K2CrCl4 in Cmce by r2SCAN+U+rVV10 -> V/N 26.9 Å3/atom
BaBr₆CaRb₂ in Fm3̄m, #225 by r2SCAN+rVV10 -> V/N 41.4 Å3/atom
K₃N₃O in P4/mmm, #123 by r2SCAN+rVV10 -> V/N 20.8 Å3/atom
Mn2F5 in Cmcm by r2SCAN+U -> V/N 14.8 Å3/atom
Zn2TlSb2 in I4/mmm by r2SCAN -> V/N 26.5 Å3/atom
Na₈Pb₃Pd₉ in Cmm2, #35 by r2SCAN -> V/N 20.7 Å3/atom
LuNiC in P42/mmc by r2SCAN -> V/N 14.1 Å3/atom
CuNiSc₃Si in Cmc2₁, #36 by r2SCAN -> V/N 17.4 Å3/atom
H₂Si₂CO₃ in C2, #5 by PBE -> V/N 11.9 Å3/atom
EuBeF4 in I41/a by r2SCAN+rVV10 -> V/N 12.1 Å3/atom
CaCdS₂ in R3̄m, #166 by r2SCAN+rVV10 -> V/N 21.4 Å3/atom
Gd3CuS5 in Cmc21 by PBE -> V/N 20.9 Å3/atom
Na₂S₂O₇ (sodium pyrosulfate) in P1, #1 by HSE06 -> V/N 14.9 Å3/atom; vs measured: Na2S2O7 (P-1): volume 12.47 Å³/atom (diffraction)
FeCl₂ (ferrous chloride) in Pnnm, #58 by r2SCAN+U+rVV10 -> V/N 20.6 Å3/atom; vs measured: FeCl2 (R-3m): volume 21.91 Å³/atom (diffraction)
holmium orthoferrite (HoFeO₃) by r2SCAN+U -> V/N 11.1 Å3/atom; vs measured: volume 11.22 Å³/atom (diffraction)
DyMg3 in Pm-3m by PBE -> V/N 25.4 Å3/atom; vs measured: DyMg3 (Fm-3m): volume 24.27 Å³/atom (diffraction)
Ca₂CuSi₃ in Fmmm, #69 by PBE -> V/N 20.4 Å3/atom
MgMnO₄V in Imma, #74 by r2SCAN -> V/N 10.8 Å3/atom
NaLuF4 in R-3m by r2SCAN -> V/N 13.3 Å3/atom
NaLiAg2Cl4 in P3m1 by r2SCAN+rVV10 -> V/N 20.0 Å3/atom
MoO₃ (molybdenum trioxide) in I4/m, #87, no spin by r2SCAN -> V/N 13.2 Å3/atom; vs measured: MoO3 (Pnma): volume 12.69 Å³/atom (diffraction)
RbInH in R-3m by r2SCAN -> V/N 28.7 Å3/atom
AuF₅Zn in P1̄, #2 by r2SCAN -> V/N 13.9 Å3/atom
CrO₄Ti in I4₁/a, #88 by r2SCAN+U -> V/N 10.0 Å3/atom